DFT results

MgZn2As2 (space group P-3m1) was studied in AFQMC, where its cohesive energy E_c equals 2.380 eV atom⁻¹.
Y2PdAg (space group P4/mmm) was studied in rev-vdW-DF2, where its DOS within ~0.2 eV of E_F equals 0.777 states/eV per atom and its mean Fermi velocity ⟨v_F⟩ equals 5.169 10⁵ m/s.
Within DFT-PBEsol, ScGaAl2N4 (space group Pm) is found to have an ε(0) of 10.8.
K2NaAs (space group F-43m) was studied in DFT-PBEsol, where its elastic stiffness coefficient c44 equals 8.65 GPa, its VRH Poisson's ratio equals 0.321, its polycrystalline longitudinal sound velocity equals 3.348 km s⁻¹, its v_t (polycrystal) equals 1.718 km s⁻¹ and its θ_D from the mean sound velocity equals 187.9 K.
LaPrPt10 (space group Immm) was studied in PET-OMat-S (machine-learned potential), where its incompressibility equals 175 GPa.
Within DFT-HSE06, Ti3Ru3IrRh2Al3 (space group Imm2) is found to have an atomic volume of 13.7 Å^3/atom.
Within DFT-PBEsol, KAgZn3O4 (space group Cm) (+0.8% biaxial strain in the (010) plane) is found to have an E_strain of 0.800 meV atom⁻¹ and an average in-plane stress (σ_xx + σ_yy)/2 (tensile > 0) of 1.196 GPa.
Cs2SrPb2Se4 (space group C2/m) was studied in DFT-PBEsol, where its computed bandgap energy equals 1.09 eV.
NaPN2 (space group Fd-3m) was studied in DFT-PBEsol, where its atomic volume equals 12.6 Å^3/atom. When NaPN2 (I-42d) is measured, the volume is 10.78 Å³/atom (diffraction).
MgZn2Se3 (space group P-3m1) was studied in DFT-r2SCAN, where its computed bandgap energy equals 0.25 eV.
Ca4AsPF2 (space group Pmm2) was studied in DFT-r2SCAN, where its formation enthalpy equals -2.42 eV atom⁻¹.
Within DFT-r2SCAN, ZrCoCuZn (space group F-43m) is found to have a lowest Γ-point phonon frequency excluding acoustic modes (imaginary reported as negative) of 156.6 cm^-1.
Within PET-OMAD-S (machine-learned potential), Si3CSn2 (space group Imm2) is found to have an atomic volume of 20.3 Å^3/atom.
Ba4C3F (space group Pm-3m) (in the unit cell of Ba4O3F) was studied in HISS, where its DOS within ~0.2 eV of E_F equals 0.881 states/eV per atom.
Within DFT-r2SCAN, wurtzite MgTe (space group P63mc) (+4.5% shear strain between [11-20] and [1-100]) is found to have an E_strain of 2.763 meV atom⁻¹ and a stress in shear of 0.582 GPa.
Au2InGaS4 (space group I-4) was studied in DFT-r2SCAN, where its lowest Γ-point phonon frequency excluding acoustic modes (imaginary reported as negative) equals -44.12 cm^-1.
Within PET-OMat-S (machine-learned potential), HfNb2N (space group P4/nmm) is found to have an atomic volume of 15.3 Å^3/atom.
VHfCN (space group I41md) was studied in DFT-PBEsol, where its formation enthalpy equals -1.05 eV atom⁻¹.
strontium aluminate (space group Pnma) (at p = 2.5 GPa) was studied in optB88-vdW, where its computed lowest direct bandgap equals 4.512 eV. When SrAl2O4 (P21) at ambient pressure is measured, the optical gap is 6.5 eV (onset of fundamental absorption in VUV spectra).
Within DFT-r2SCAN, Ba2AlBiO6 (space group Fm-3m) is found to have a formation enthalpy of -2.45 eV atom⁻¹.
Within PET-OMat-S+D3(BJ) (machine-learned potential), BeCdZnTe2Se (space group C2) is found to have a formation enthalpy of -0.40 eV atom⁻¹.
RbTlBa2Br6 (space group R3) was studied in PET-OMat-S (machine-learned potential), where its lowest Γ-point phonon frequency excluding acoustic modes (imaginary reported as negative) equals 32.52 cm^-1.
Ga2Se2Te (space group I41md) (+4.5% (100) biaxial strain, out-of-plane dimension fixed) was studied in DFT-r2SCAN, where its average nearest-neighbor distance equals 2.489 angstrom, its minimum first-shell coordination distance d_min of Te equals 2.568 angstrom and its longest Te–neighbour distance in the first coordination sphere equals 2.599 angstrom.
Within vdW-DF3-opt2, Y3AlN (space group Pm-3m) is found to have a computed bandgap energy of 0.00 eV.